DFT results

Measurements on O7 Sr2 Ta2 (Cmcm) at ambient pressure find a band gap of 4.6 eV (powder). O7 Sr2 Ta2 (Cmcm, no. 63) (at 5 gigapascals) was studied in RS-DDH, where its computed energy band gap equals 5.13 eV.
As measured, unstrained P1 Si1 (Cmc21) has a band gap of 1.71 eV. P1 Si1 (R3m, no. 160) (uniaxial strain ∥ [1-100]: +2%) was studied in OFR2, where its computed minimum direct energy gap equals 1.806 eV.
Ir6 Ru1 V1 (P4/mmm, no. 123) was studied in MACE-MPA-0 (machine-learned potential), where its stiffness matrix element C44 equals 262.5 GPa, its νH equals 0.254, its polycrystalline longitudinal sound velocity equals 6.064 km/s, its S-wave velocity of the polycrystalline material equals 3.480 km/s and its θD^el equals 475.1 K.
In the lab, Hg1 O1 (montroydite, orthorhombic, Pnma) shows a density of 11.14 g/cm³. Hg1 O1 (R3m, no. 160) was studied in DFT (r2SCAN), where its ρ_calc equals 10.37 g/cc, its mean nearest-neighbour (NN) spacing equals 2.221 Å, its lattice parameter a equals 3.792 Å and its avg. NN distance at the Hg site (4 neighbors) equals 2.269 Å.
Within DFT-PBEsol, Mo1 Nb4 Ta1 W6 (I4/mmm, no. 139) is found to have an average DOS within approximately ±0.4 eV of the Fermi level of 0.573 states/eV per atom, a Voigt–Reuss–Hill shear modulus of 104.2 GPa, a Hill-averaged Young's modulus of 276.0 GPa, a highest phonon frequency at q = 0 for the cell used in the calculation of 258.4 cm^-1, an enthalpy of mixing ΔH_mix from the P4/mmm end members TaNb2W3 and MoNb2W3 of -0.825 meV atom⁻¹ and a νH of 0.324.
Within TPSS, P1 Pt1 Sr1 (P63/mmc, no. 194) is found to have a computed energy band gap of 0.00 eV.
Within r2SCAN+D3(BJ)-ATM, Br1 S3 Sb2 Sc1 Se1 (Cm, no. 8) (remark: doubtful: it includes the strain energy of another functional's geometry) is found to have an enthalpy of mixing ΔH_mix from the C2/m end members ScSb2S4Br and ScSb2Se4Br of -8.618 meV atom⁻¹.
Within optB86b-vdW, VTiSn2C4 (P3m1) (on the lattice of HfTiSn2C4) is found to have an average DOS within approximately ±0.2 eV of the Fermi level of 0.436 states/eV per atom.
BaCuAs2 (Cmcm) (-1% biaxial strain in the (001) plane) was studied in DFT (r2SCAN), where its lattice parameter a equals 4.663 Å, its b-axis length equals 16.88 Å, its length of lattice vector c equals 4.585 Å, its ρ_calc equals 6.455 g/cc, its mean nearest-neighbour (NN) spacing equals 2.732 Å and its shortest Cu nearest-neighbour distance equals 2.529 Å.
Within DFT-PBEsol, Br6 Cd1 Li2 Sn1 (R3, no. 146) (ε_biax = +1.5% in the (10-10) plane) is found to have a lowest zone-centre optic mode frequency (negative when imaginary) of 49.51 cm^-1.
Nb2Pd (I4/mcm) (on the lattice of Nb2Ni) was studied in HSE12, where its lowest zone-centre optic mode frequency (negative when imaginary) equals 61.02 cm^-1.
B4 P3 Sb1 (Amm2, no. 38) (+1.5% strain along [100], no Poisson relaxation) was studied in hybrid DFT (HSE06), where its computed energy band gap equals 1.18 eV.
Ba1 Bi1 Br1 Zn1 (R-3m, no. 166) was studied in hybrid DFT (HSE06), where its E_form equals -1.19 eV/atom.
Within DD-PBE0, Ga4 N6 Sc1 Y1 (P3m1, no. 156) (cell parameters taken from YGa4AlN6) is found to have a computed energy band gap of 3.48 eV.
Within PBE0, Ag1 Ga1 Mn2 Se4 (I-42m, no. 121) (remark: not the ground state) is found to have a computed energy band gap of 2.17 eV.
Within DFT-PBEsol, MgSc2GeO6 (P-3m1) (+1.6% biaxial strain in the (0001) plane) is found to have a V/N of 11.8 Å³ per atom.
Within SevenNet-0 (machine-learned potential), ScTiO (P4/nmm) (remark: without LO-TO splitting) is found to have a top zone-centre optical mode of 447 cm^-1.
ordered Co4Sn0.5Ge0.5 (C2/m, no. 12) was studied in PBEsol+SOC, where its net magnetization equals 1.04 μ_B/atom.
Within AM05, Mg4ZnS5 (R3m) is found to have a hole effective mass mh* harmonically averaged over directions of 0.642 m0.
Within r2SCAN+D4, ordered Sb2S0.5Se1.5Te (R3m, no. 160) (remark: doubtful: it includes the strain energy of another functional's geometry) is found to have an E_form of -0.21 eV/atom.
Within MACE-MPA-0 (machine-learned potential), Li1 Pd6 Pt4 Zn1 (I4/mmm, no. 139) is found to have an E_form of -0.21 eV/atom.
C3 Si4 Sn3 (R3m, no. 160) (ε_biax = +3% in the (0001) plane) was studied in DFT-PBEsol (remark: without LO-TO splitting), where its top zone-centre optical mode equals 843 cm^-1.
Within rVV10, ordered Pt4Sn0.5Ge0.5 (C2/m, no. 12) (remark: doubtful: it includes the strain energy of another functional's geometry) is found to have an E_form of -0.12 eV/atom.
Within DFT-PBEsol, ordered Mg0.4Cd0.6S (Imm2, no. 44) (ε_biax = -1% in the (100) plane) (remark: without LO-TO splitting) is found to have a top zone-centre optical mode of 356 cm^-1.
Within vdW-DF-C09, Cu1 Hg1 Na1 Se4 Sn1 (I-4, no. 82) (ε_biax = -1.2% in the (110) plane) is found to have a V/N of 27.2 Å³ per atom.
Within SCAN+rVV10, SrAu2P (I-4m2) is found to have a computed energy band gap of 0.00 eV.
Al3 Co1 Y2 (Cm, no. 8) was studied in DFT-PBEsol, where its lowest zone-centre optic mode frequency (negative when imaginary) equals 89.03 cm^-1, its electron-phonon coupling strength λ equals 0.658 and its 300 K electron mean free path equals 2.290 nm.
Within SevenNet-l3i5 (machine-learned potential), Bi1 Cl6 In1 K2 (R3, no. 146) is found to have a Voigt–Reuss–Hill shear modulus of 4.69 GPa, a Hill-averaged Young's modulus of 12.66 GPa, a stiffness matrix element C11 of 20.69 GPa, a stiffness matrix element C12 of 13.06 GPa, a stiffness matrix element C13 of 10.85 GPa and a stiffness matrix element C33 of 17.39 GPa.
Cd1 Sn1 Te4 Zn2 (C2/m, no. 12) (ε_biax = +2% in the (010) plane) was studied in BLYP, where its average DOS within approximately ±0.2 eV of the Fermi level equals 0.168 states/eV per atom.
ZrPdTe4 (P-3m1) was studied in DFT-PBEsol, where its stiffness matrix element C33 equals 56.68 GPa, its stiffness matrix element C44 equals 23.53 GPa, its orientation-averaged ρλ product equals 31.32 10⁻¹⁶ Ω m², its ab-plane ρ × λ equals 26.07 10⁻¹⁶ Ω m², its ρ0λ along c equals 52.38 10⁻¹⁶ Ω m² and its νH equals 0.253.
Cu2 Mn1 S2 Se2 Ti1 (Fmm2, no. 42) was studied in LDA+U (remark: not the ground state), where its net magnetization equals 0.62 μ_B/atom.
Mg2Co3In (Cmmm) was studied in PBEsol+SOC, where its average DOS within approximately ±0.2 eV of the Fermi level equals 1.268 states/eV per atom, its largest local spin magnetic moment μ_spin equals 0.366 Bohr magnetons and its max. abs. orbital moment on a single atom equals 0.046 Bohr magnetons.